Simulation summary

When a Se_I center in a sheet of CaI2 (site fraction 1/24) is calculated with r²SCAN, the E_vac − E_VBM is 6.9 eV.
We ran PBEsol on tetragonal InZnAu14 (#123) and found that its density of states N(E) averaged over approximately EF ± 0.4 eV is 0.319 states/eV per atom.
When a film, in (001) orientation, of AgCl (roughly 8 angstroms thick) is calculated with HSE06, the EA is 3.7 eV.
When a nanosheet of monoclinic ReMoS3Se (#10) (layer count 1) is calculated with v2-sregTM (remark: doubtful), the E_vac − EF is 4.7 eV.
We ran r2SCAN+D3(BJ)-ATM on an Al_P^× center (site 3 of 8) in trigonal ordered Ga0.125Al0.875P (#156) (supercell size: 48 atoms) and found that its net magnetic moment of the simulation cell (spin only) is 2 μB and its largest on-site spin moment is 0.324 μB.
When an Ir_Pt center in tetragonal PtZr2Si2 (#127) (site fraction 1/6) is calculated with PBEsol, the density of states N(E) averaged over approximately EF ± 0.4 eV is 0.449 states/eV per atom.
When a neutral Ag vacancy in AgGaGeSe4 (I-4) (56-atom cell) is calculated with PBEsol+D3(BJ), the calculated largest eigenvalue gap in the neighborhood of the Fermi level is 1.220 eV and the calculated E_gap (HOMO-LUMO) is 0.000 eV. Measurements on undoped Ag0.5Ga0.5Ge0.5Se2 (alloy, I-42d) find a band gap of 2.01 eV (UV-Vis diffuse reflectance).
We ran vdW-DF-C09 on hexagonal Zn3Ti (0001) (#194) (film thickness 10.7 Å) and found that its E_vac − EF is 3.8 eV.
We ran r2SCAN+D3(BJ) on a nanosheet of trigonal Ag2TeI6 (#162) (2L) and found that its cleavage energy is 0.2 J/m2.
When Li substituting for Mg (site 1 of 2) in Mg3HfAu4 (P4/mmm) (1 in 12) is calculated with r²SCAN, the ΔE_sub is 0.2 eV.
We ran MACE-MPA-0 (machine-learned potential) on a V_Ni^× center in rhombohedral NiFe3 (#166) (Ni-rich environment, 32 atoms per supercell) and found that its energy of formation is 1.8 eV.
When a V_O^× center (site 1 of 2) in triclinic PdO2F2 (#2) (supercell size: 30 atoms) is calculated with r2SCAN+rVV10, the calculated largest eigenvalue gap in the neighborhood of the Fermi level is 0.910 eV and the calculated E_gap (HOMO-LUMO) is 0.910 eV.
We ran EV93 on rhombohedral NiBa3O4 (#167) and found that its largest on-site spin moment is 1.312 μB.
When rhombohedral ordered Mg0.2Cd0.8S (11-20) (#160) (film thickness 8.2 Å) is calculated with LDA (remark: doubtful: it includes the strain energy of another functional's geometry), the surface energy is 0.6 J/m2.
When the (100) surface of Hf5CN4 (C2/m) (9.2 Å film) is calculated with r²SCAN, the calculated band gap is 0.0 eV.
We ran r2SCAN+rVV10 on orthorhombic In3Zr5 (110) (#69) (film thickness 5.1 Å) (remark: doubtful: it includes the strain energy of another functional's geometry) and found that its surface energy is 1.6 J/m2.